First-principles data

We ran GGA-PBE on α-aluminium hydride (+2% uniaxial deformation along [0001]) (remark: doubtful) and found that its mh* (harmonic average over directions) is 2.448 m_0. We ran GGA-PBEsol on monoclinic Hf₂TiGeO₈ (P2, #3) (+0.75% uniaxial deformation along [001]) (remark: doubtful) and found that its mh* (harmonic average over directions) is 2.390 m_0. We ran HSE06@PBE on a freestanding sheet of AlGa₅Se₆ (remark: doubtful) and found that its ionisation energy is 6.24 eV. When tetragonal EuPt₂S₃ (P4₁2₁2, #92) is calculated with PBE+U, the maximum atom-resolved spin moment is 6.740 μ_B. We ran r²SCAN on Cu4Al3 (C2/m) and found that its shortest Cu–neighbor distance in the first coordination shell is 2.503 angstrom and its maximum distance from Cu to its first-shell neighbors is 2.740 angstrom. We ran LDA on trigonal tellurium (+1.5% biaxial strain parallel to (112̄0)) and found that its lowest ω_opt(Γ) (< 0 if imaginary) is 76.09 cm⁻¹. We ran GGA-PBEsol on orthorhombic ordered In₀.₇₅Ga₀.₂₅P (Pmm2, #25) and found that its mh* (harmonic average over directions) is 0.138 m_0. When tetragonal SrCu₂Al₂O₆ (I4/mcm, #140) is calculated with MACE-MPA-0 (machine-learned potential), the atomic volume is 14.1 Å^3/atom. When orthorhombic dysprosium cobaltate (DyCoO₃) (Pnma, #62) is calculated with PBE+U, the ΔHf is -2.66 eV atom⁻¹. When cubic SrTiO3 (Pm-3m) (on the lattice of BaTiO3) is calculated with PET-OMAD-S (machine-learned potential), the polycrystalline shear modulus in the Voigt-Reuss-Hill approximation is 94.40 GPa, the Young's modulus E in the Hill approximation is 229.6 GPa, the C11 is 250.6 GPa, the C12 is 76.83 GPa and the C44 is 99.77 GPa. Measurements on unstrained SrTiO3 (Pm-3m) find a Young's modulus of 285 GPa. Measurements on unstrained SrTiO3 (cubic perovskite, Pm-3m) find a C11 of 317.6 GPa (single crystal, 295 K) and a C44 of 123.5 GPa (single crystal, 295 K). Measurements on unstrained SrTiO3 (cubic, Pm-3m) find a C12 of 100.64 GPa (single crystal, 298 K). Measurements on unstrained SrTiO3 (perovskite, cubic, Pm-3m) find a shear modulus of 116.78 GPa (298 K, Hill average of single-crystal constants, ultrasonic pulse). We ran WC on L21 VNi₂Sn and found that its DOS near EF (about ±0.2 eV) is 1.223 states/eV per atom, its ⟨vF⟩ is 1.951 10⁵ m/s, its spin polarization near the Fermi level is 48.28 % and its maximum atom-resolved spin moment is 0.648 μ_B. We ran r²SCAN on K2TaNbO6 (Fm-3m) (at 7.5 GPa) and found that its atomic volume is 12.5 Å^3/atom. When B2 AuY (Pm3̄m, #221) is calculated with PET-MAD-S 1.6 (machine-learned potential) (remark: without LO-TO splitting), the top zone-centre optical mode is 96 cm⁻¹. When α-tantalum metal is calculated with GGA-PBEsol, the bulk modulus is 209 GPa. Measurements on it find a bulk modulus of 196.3 GPa (bcc, polycrystal, 298 K). When trigonal Ti₂Sn₃S₅Se₅ (P3m1, #156) (-1.5% biaxial strain parallel to (0001)) is calculated with optB88-vdW (remark: doubtful: the gap is so narrow that the bands may be crossed or inverted), the computed Eg^dir is 0.120 eV. When FeNi2 (I4/mmm) is calculated with r²SCAN, the DOS near EF (about ±0.2 eV) is 0.631 states/eV per atom, the ⟨vF⟩ is 4.736 10⁵ m/s, the spin polarization near the Fermi level is -57.13 % and the maximum atom-resolved spin moment is 2.973 μ_B.